DFT results

## CoPd (space group Pm-3m)
GGA-PBEsol results
density of states within about 0.2 eV of the Fermi level: 1.693 states/eV per atom
mean Fermi velocity: 2.369 10⁵ m/s
spin polarisation near the Fermi level: -88.28 %
largest spin moment on one atom: 2.017 μB
experiment: CoPd (alloy, Fm-3m): ordered moment 2 μB (for Co, neutron diffuse scattering)

## NiCu$_2$Al (space group Cmmm), ε$_{biax}$ = +3% in the (010) plane
rev-vdW-DF2 results
density of states within about 0.2 eV of the Fermi level: 0.528 states/eV per atom
mean Fermi velocity: 4.778 10⁵ m/s

## ordered CoNiGe$_{0.5}$Si$_{0.5}$ (space group P-6m2), keeping the Pd$_2$Ni$_2$GeSi lattice
GGA-PBE results
density of states within about 0.2 eV of the Fermi level: 0.895 states/eV per atom
spin polarisation near the Fermi level: -36.63 %
largest spin moment on one atom: 1.065 μB

## NaCuB2Te4 (space group I422), at 4 GPa
GGA-PBE results
density of states within about 0.2 eV of the Fermi level: 0.135 states/eV per atom

## ZrMoC$_2$ (space group R-3m), under uniaxial strain of -3.6% in the [0001] direction
LAK results
density of states within about 0.2 eV of the Fermi level: 0.325 states/eV per atom
mean Fermi velocity: 5.114 10⁵ m/s

## ordered VSn$_{0.5}$Ge$_{0.5}$ (space group Pmmm)
BLYP results
density of states within about 0.2 eV of the Fermi level: 0.847 states/eV per atom
mean Fermi velocity: 3.499 10⁵ m/s

## aluminum antimonide (space group R-3m), pressurized to 4 GPa
LDA results
density of states within about 0.2 eV of the Fermi level: 0.500 states/eV per atom
mean Fermi velocity: 14.04 10⁵ m/s

## Mg$_3$Sb$_2$P$_4$ (space group P-43m), ε$_{biax}$ = +1.2% in the (001) plane
GGA-PBE results
density of states within about 0.2 eV of the Fermi level: 0.217 states/eV per atom

## bcc strontium, +1.6% equibiaxial strain in (001), other strain components zero
PBEsol+D3(BJ) results
density of states within about 0.2 eV of the Fermi level: 1.198 states/eV per atom

## ZrVC$_2$ (space group R-3m)
r²SCAN results
density of states within about 0.2 eV of the Fermi level: 0.436 states/eV per atom
mean Fermi velocity: 4.137 10⁵ m/s

## PbNbO3 (space group Pm-3m)
PW91 results
density of states within about 0.2 eV of the Fermi level: 0.379 states/eV per atom

## WAlN$_2$ (space group P3m1)
r²SCAN results
density of states within about 0.2 eV of the Fermi level: 0.667 states/eV per atom
mean Fermi velocity: 2.378 10⁵ m/s